Relaxed structures from a DFT study of Mn on Ba's site in BaTiO3 (R3m)

They can include metastable forms and reference structures, such as a clean host or a free molecule. Learned potentials proposed many of the starting structures, and made any amorphous part.

A periodic cell (11 Ba, 1 Mn, 36 O and 12 Ti atoms, charge -1), relaxed in DD-RSH-CAM with forces of up to 0.12 eV/Å left:
60
Lattice="-5.6797 6.5584 -4.6628 2.8399 8.198 4.6628 5.6797 6.5584 -4.6628" pbc="T T T"
Ba -0.035 9.832 -6.974
O -2.875 9.775 -6.851
O 2.796 9.798 -6.872
O -1.44 12.318 -6.868
O 1.378 12.326 -6.873
O -0.015 14.766 -6.873
O 1.492 17.29 -6.849
Ti -0.023 13.129 -6.048
Ba 2.84 11.466 -4.69
Ba 0.017 16.407 -4.655
O 2.76 6.52 -4.574
O 4.248 9.085 -4.576
O -0.008 11.407 -4.561
O 1.505 13.976 -4.559
O -2.89 6.627 -4.542
O -1.4 9.039 -4.519
O 1.353 9.027 -4.523
O -1.441 13.977 -4.53
O 4.25 13.975 -4.538
O 2.844 16.355 -4.545
Ti 0.001 9.799 -3.595
Ti 5.653 9.767 -3.647
Ti 2.897 14.771 -3.597
Ba 0.193 13.018 -2.517
Ba 2.834 8.188 -2.362
Ba -2.868 8.226 -2.331
Ba 5.726 13.119 -2.326
O -1.406 5.792 -2.211
O 1.352 5.779 -2.2
O -0.01 8.177 -2.194
O -1.442 10.725 -2.189
O 1.49 10.674 -2.205
O 4.231 10.677 -2.2
O 2.867 13.062 -2.219
O 1.335 15.587 -2.202
O 4.259 15.592 -2.22
O -2.773 13.167 -2.136
O -1.467 15.571 -2.135
Ti -0.024 6.536 -1.266
Ti 2.907 11.465 -1.253
Ti 5.72 16.368 -1.285
Ti -2.807 11.491 -1.218
Ti -0.041 16.385 -1.237
Mn -1.665 14.063 -0.682
Ba 2.819 4.917 0.001
Ba 0.027 9.855 -0.007
Ba 2.82 14.738 -0.015
O 1.39 2.558 0.123
O -0.029 4.895 0.114
O 2.857 9.813 0.136
O 4.25 12.319 0.117
O 6.994 12.284 0.122
O 1.272 12.369 0.094
O 1.493 7.397 0.155
O -1.543 12.262 0.18
Ti 5.721 13.164 1.024
Ti 2.864 8.2 1.086
Ti -0.095 13.136 1.063
Ba 2.825 11.474 2.321
O 1.321 9.075 2.376

A periodic cell (11 Ba, 1 Mn, 36 O and 12 Ti atoms, charge -1, net moment 4 μB), relaxed in DD-RSH-CAM:
60
Lattice="-5.6797 6.5584 -4.6628 2.8399 8.198 4.6628 5.6797 6.5584 -4.6628" pbc="T T T"
O 2.835 9.744 -6.862
O -2.856 9.778 -6.867
O -1.415 12.309 -6.87
O 1.379 12.317 -6.876
O -0.007 14.741 -6.867
O 1.478 17.26 -6.86
Ti -0.021 13.118 -6.013
Ba 2.85 11.466 -4.661
Ba 0.014 16.408 -4.669
O -2.987 6.623 -4.65
O 4.258 9.062 -4.551
O -0.004 11.416 -4.551
O -1.448 13.957 -4.552
O 2.785 6.527 -4.55
O -1.401 9.018 -4.547
O 1.357 9.036 -4.529
O 1.497 13.975 -4.543
O 4.243 13.973 -4.543
O 2.866 16.377 -4.547
Ti 0.003 9.816 -3.605
Ti 5.66 9.783 -3.624
Ti 2.886 14.757 -3.603
Ba -2.866 8.196 -2.364
Ba 2.848 8.199 -2.357
Ba 0.084 13.075 -2.392
Ba 2.853 18.042 -2.355
Ba 5.713 13.095 -2.327
O -1.366 5.795 -2.2
O 1.376 5.78 -2.196
O 0 8.182 -2.202
O -1.456 10.694 -2.223
O 1.465 10.681 -2.217
O 4.215 10.677 -2.193
O 2.853 13.076 -2.226
O -2.827 13.156 -2.184
O -1.446 15.555 -2.185
O 1.371 15.598 -2.219
O 4.292 15.572 -2.214
Ti 0.009 6.559 -1.26
Ti 5.741 16.34 -1.257
Ti -2.792 11.469 -1.234
Ti 2.849 11.488 -1.246
Ti 0.023 16.361 -1.235
Mn -2.187 14.376 -0.511
Ba 2.827 4.902 -0.006
Ba 0.022 9.852 -0.002
O -1.538 12.385 0.012
Ba 2.845 14.74 -0.009
O 1.362 2.518 0.111
O -0.016 4.883 0.125
O 1.466 7.401 0.127
O 2.848 9.793 0.127
O 1.404 12.311 0.077
O 4.29 12.321 0.12
O 7.031 12.319 0.112
Ti 5.724 13.145 1.038
Ti 2.862 8.185 1.059
Ti 0.036 13.092 1.163
Ba 2.869 11.457 2.334
O 1.389 9.023 2.451

A periodic cell (11 Ba, 1 Mn, 36 O and 12 Ti atoms, net moment 3 μB), relaxed in DD-RSH-CAM:
60
Lattice="-5.6797 6.5584 -4.6628 2.8399 8.198 4.6628 5.6797 6.5584 -4.6628" pbc="T T T"
O -2.88 9.726 -6.86
O 2.902 9.755 -6.885
O -1.428 12.25 -6.875
O 1.43 12.255 -6.904
O -0.014 14.652 -6.825
Ti -0.025 13.091 -6.001
Ti 2.739 8.254 -5.85
Ba 2.838 11.476 -4.652
O 2.785 6.463 -4.557
O -4.384 8.793 -4.609
O 4.391 8.788 -4.614
O -1.434 8.978 -4.616
O 1.501 8.972 -4.632
O 0.021 11.375 -4.577
O 1.48 13.918 -4.564
O 4.234 13.945 -4.57
O 2.842 16.324 -4.573
O -2.768 6.465 -4.547
O -1.445 13.918 -4.55
Ti 2.836 14.735 -3.646
Ti -0.048 9.932 -3.473
Ti 5.666 9.956 -3.424
Ba -2.874 8.19 -2.359
O 7.038 10.539 -2.35
O 0.02 8.14 -2.251
Ba 2.855 8.187 -2.349
O -1.322 10.571 -2.34
O 1.46 10.638 -2.273
O 4.26 10.58 -2.323
O -2.843 13.01 -2.331
Ba -0.04 13.141 -2.314
Ba 5.706 13.147 -2.297
Ba 2.836 18.041 -2.345
O -1.373 5.764 -2.222
O 1.372 5.758 -2.2
O 2.858 13.041 -2.245
O 1.352 15.563 -2.247
O 4.342 15.573 -2.248
O -1.515 15.51 -2.066
Ti -0.009 6.591 -1.284
Ti -2.841 11.557 -1.173
Ti 2.772 11.558 -1.195
Ti 0.101 16.43 -1.193
Mn 0.006 1.115 -0.754
Ba 2.818 4.914 0.009
Ba 0.023 9.842 0.013
Ba 5.646 9.833 0.009
O 1.466 12.258 0.007
Ba 2.849 14.765 -0.013
O -0.013 4.808 0.092
O 1.424 7.396 0.121
O 2.851 9.744 0.14
O -1.326 12.268 0.114
O 4.265 12.271 0.051
O 7.014 12.257 0.113
Ti 5.764 13.16 1.039
Ti 2.836 8.126 1.068
Ti -0.134 13.188 1.088
Ba 2.841 11.67 2.189
O 1.549 8.951 2.586

A periodic cell (11 Ba, 1 Mn, 36 O and 12 Ti atoms, charge -1, net moment 4 μB), relaxed in DD-RSH-CAM with forces of up to 0.11 eV/Å left:
60
Lattice="-5.6797 6.5584 -4.6628 2.8399 8.198 4.6628 5.6797 6.5584 -4.6628" pbc="T T T"
Ba 0.002 9.839 -6.977
O -2.865 9.776 -6.885
O 2.866 9.774 -6.892
O -1.406 12.297 -6.866
O 1.406 12.298 -6.87
O 0 14.733 -6.853
O 1.47 17.257 -6.855
Ti 0.003 13.071 -5.996
Ba -2.844 11.47 -4.66
Ba 2.846 11.462 -4.672
Ba 0.001 16.39 -4.654
O -2.881 6.498 -4.563
O 2.886 6.49 -4.558
O -1.505 8.946 -4.648
O 1.51 8.946 -4.647
O 4.322 9.016 -4.552
O 0 11.459 -4.591
O 1.485 13.963 -4.554
O 4.226 13.968 -4.555
O 2.845 16.38 -4.548
O 1.392 18.845 -4.531
Ti 5.681 9.763 -3.619
Ti 2.843 14.736 -3.605
Ti 0.001 9.873 -3.503
Ba -2.863 8.185 -2.36
Ba 2.867 8.185 -2.367
Ba -0.012 13.136 -2.354
Ba 5.694 13.111 -2.346
O -1.376 5.787 -2.206
O 1.379 5.789 -2.204
O 0.003 8.178 -2.229
O -1.489 10.717 -2.202
O 1.49 10.704 -2.205
O 4.217 10.688 -2.201
O 2.852 13.103 -2.233
O 1.361 15.575 -2.247
O 4.322 15.577 -2.245
O -2.849 13.153 -2.095
O -1.474 15.55 -2.148
Ti -0.001 6.554 -1.272
Ti 2.854 11.493 -1.269
Ti -2.849 11.454 -1.21
Ti 0.071 16.435 -1.207
Ti 5.611 16.433 -1.213
Ba 0.004 9.848 0.017
Ba 2.842 14.761 -0.01
O 1.369 2.468 0.114
O 0.001 4.865 0.117
O 1.45 7.41 0.128
O 4.205 7.41 0.129
O 2.838 9.821 0.117
O -1.392 12.293 0.129
O 1.373 12.345 0.111
O 4.306 12.335 0.111
Ti 2.839 8.227 1.041
Ti -0.058 13.136 1.028
Ti 5.739 13.133 1.035
Ba 2.841 11.49 2.317
O 1.467 8.995 2.512
Mn 2.833 8.253 3.931

A periodic cell (11 Ba, 1 Mn, 36 O and 12 Ti atoms, charge +3, net moment 2 μB), relaxed in DD-RSH-CAM with forces of up to 0.17 eV/Å left:
60
Lattice="-5.6797 6.5584 -4.6628 2.8399 8.198 4.6628 5.6797 6.5584 -4.6628" pbc="T T T"
Ba -0.002 9.857 -6.956
O 2.899 9.791 -6.866
O -1.436 12.302 -6.918
O 1.399 12.276 -6.889
O 0.008 14.747 -6.867
O -2.898 9.761 -6.834
Ti -0.065 13.152 -6.039
Ti 2.713 8.324 -5.744
Ba 2.807 11.534 -4.655
Ba 0.037 16.425 -4.656
Ba 0.03 6.594 -4.631
O -1.593 8.92 -4.567
O 1.379 8.993 -4.634
O -0.05 11.372 -4.575
O 2.874 16.408 -4.588
O 2.801 6.505 -4.547
O 4.152 9.08 -4.486
O 1.513 13.988 -4.545
O 4.24 13.953 -4.548
Ti 2.87 14.709 -3.591
Ti 5.373 9.874 -3.438
Ti 0.043 9.985 -3.417
Ba 0.068 13.095 -2.387
O -1.34 15.49 -2.389
Ba -0.04 3.38 -2.337
O -1.419 5.82 -2.271
Ba -2.868 8.185 -2.308
Ba 2.764 8.201 -2.339
O 1.353 10.628 -2.343
Ba 5.764 13.159 -2.279
O 1.351 5.791 -2.2
O -0.019 8.175 -2.225
O -4.117 10.744 -2.193
O -1.426 10.702 -2.228
O 4.247 10.655 -2.244
O 2.869 13.098 -2.239
O 1.456 15.586 -2.225
O 4.45 15.596 -2.219
O -2.622 13.32 -1.898
Ti -0.042 6.596 -1.312
Ti 0.205 16.445 -1.226
Ti -2.816 11.37 -1.118
Ti 2.864 11.67 -1.066
O 1.099 1.845 -0.142
O -0.478 14.668 -0.08
Ba 2.816 4.929 0.013
O 4.234 7.351 0.019
Ba 0.008 9.84 0.044
O 4.2 12.284 0.037
O 1.401 12.354 0.018
O 0.053 4.715 0.125
O 2.811 9.809 0.055
O 7.028 12.282 0.136
O 1.451 7.388 0.172
O -1.361 12.174 0.226
Ti 2.865 8.223 0.919
Ti -0.199 13.123 1.118
Ti 5.823 13.225 1.08
O 1.888 8.949 2.675
Mn 3.336 8.358 3.648

A periodic cell (12 Ba, 36 O and 12 Ti atoms), relaxed in DD-RSH-CAM with forces of up to 0.12 eV/Å left:
60
Lattice="-5.6797 6.5584 -4.6628 2.8399 8.198 4.6628 5.6797 6.5584 -4.6628" pbc="T T T"
Ba 0.025 9.825 -6.954
O 2.845 9.849 -6.897
O -2.839 9.864 -6.945
O -1.391 12.308 -6.907
O 1.382 12.331 -6.868
O 0.013 14.71 -6.863
O 1.474 17.224 -6.851
Ti 0.034 13.132 -5.934
Ba -2.807 11.459 -4.667
Ba 2.883 11.475 -4.659
O -2.831 6.548 -4.584
Ba 0.029 6.555 -4.631
O 2.845 6.553 -4.568
O -1.451 8.992 -4.624
O -1.428 13.949 -4.55
Ba 0.033 16.391 -4.622
O 1.387 9.04 -4.547
O 4.315 9.053 -4.525
O 0.003 11.417 -4.541
O 1.466 13.944 -4.548
O 4.234 13.957 -4.519
O 2.856 16.346 -4.524
Ti 5.705 9.832 -3.599
Ti 2.863 14.748 -3.609
Ti 0.126 9.897 -3.52
Ba -2.797 8.181 -2.356
Ba 2.865 8.192 -2.327
O 1.397 10.631 -2.274
Ba 0.029 13.115 -2.311
Ba 5.739 13.118 -2.326
O -1.356 5.764 -2.197
O 1.395 5.763 -2.215
O 0.01 8.142 -2.208
O -1.452 10.656 -2.216
O 4.223 10.685 -2.199
O -2.812 13.047 -2.19
O 2.842 13.061 -2.201
O -1.397 15.581 -2.238
O 1.391 15.592 -2.221
O 4.313 15.599 -2.202
Ti 0.039 6.544 -1.264
Ti -2.807 11.448 -1.272
Ti 2.963 11.527 -1.204
Ti 0.103 16.335 -1.16
Ti 5.687 16.324 -1.222
Ba 0.043 9.806 0.01
Ba -2.803 14.751 -0.011
O 1.377 2.488 0.121
O 0.026 4.883 0.133
O 1.49 7.396 0.137
O 2.856 9.789 0.111
O -1.362 12.308 0.136
O 1.381 12.307 0.122
O 4.253 12.292 0.065
O 7.054 12.332 0.129
Ti 2.917 8.211 1.071
Ti 0.021 13.015 1.111
Ti 5.754 13.064 1.15
Ba 2.877 11.447 2.351
O 1.379 9.052 2.469

A periodic cell (11 Ba, 1 Mn, 36 O and 12 Ti atoms, charge +5, net moment 2 μB), relaxed in HSE06 with forces of up to 0.14 eV/Å left:
60
Lattice="-5.6797 6.5584 -4.6628 2.8399 8.198 4.6628 5.6797 6.5584 -4.6628" pbc="T T T"
O 1.375 12.317 -6.89
O 1.566 17.359 -6.792
Ti -0.044 13.018 -6.088
Ti 2.509 8.135 -5.596
O 1.208 8.946 -4.701
O -1.658 8.986 -4.701
O -0.039 11.443 -4.665
Ba 2.762 11.515 -4.685
Ba 0.066 16.411 -4.718
O 2.669 6.556 -4.622
O 5.508 6.843 -4.583
O 3.961 9.046 -4.626
O 4.315 13.84 -4.605
O -1.365 13.963 -4.635
O 1.578 14.025 -4.61
O 2.99 16.421 -4.625
Ti 2.943 14.724 -3.689
Ti -0.035 10.001 -3.476
Ti 5.191 9.55 -3.432
Ba -2.984 8.228 -2.473
Ba 0.207 13.074 -2.487
O -1.509 5.792 -2.366
O 1.322 10.576 -2.427
Ba 2.854 18.063 -2.394
O 4.184 5.713 -2.271
Ba 2.659 8.127 -2.266
O -0.114 8.198 -2.323
O 4.17 10.626 -2.286
O -1.407 10.729 -2.313
O 2.871 13.062 -2.279
Ba 5.737 13.065 -2.33
O 1.434 15.623 -2.343
O 4.462 15.567 -2.34
O 1.258 5.812 -2.186
O 5.629 8.2 -2.247
O -2.679 13.338 -2.082
Ti -0.142 6.662 -1.418
Ti 0.186 16.461 -1.379
Ti -2.788 11.383 -1.182
Ti 2.945 11.598 -1.137
Mn -1.913 14.319 -0.76
O -0.293 14.818 -0.158
O 0.956 3.252 0.031
Ba 2.852 4.984 -0.013
Ba 0.062 9.818 -0.031
O 1.336 12.322 -0.009
O 4.193 12.289 -0.016
O -1.508 12.599 0.043
Ba 2.729 14.716 -0.044
O 0.187 4.497 0.136
O 2.84 9.828 0.124
O 7.002 12.315 0.084
O 1.501 7.464 0.258
Ti 3.032 8.183 0.964
Ti 5.814 13.114 1.078
Ti 0.024 12.965 1.193
O -0.023 11.511 2.253
Ba 2.836 11.506 2.292
O 5.604 11.469 2.288
O 4.072 9.048 2.538
